At the BEEF-vdW level, LaAu2In4 (#62) shows a formation energy of -0.4 eV/atom.
At the DFT-r2SCAN level, a dilute Cu solute in Ti4AlC3 (P63/mmc) shows a heat of solution of Cu of 1.10 eV, a heat of solution of Cu at saturation of 1.26 eV, a change of volume by one atom of Cu of -1.4 Å³ and an excess of the heat at saturation over that from the element of 0.16 eV.
According to DFT-r2SCAN, SrIrIn2 (001) (#63) has a surface energy of 0.9 J/m2.
At the DFT-HSE06 level, pyrophanite (MnTiO3) (R-3) shows a largest atomic moment of 4.17 μB, a magnetisation of 0.00 T and a lead of parallel spins over the best other order of -39 meV per magnetic atom. When it is measured, the ordered moment is 4.529 μB (for Mn, 5 K, neutron powder diffraction).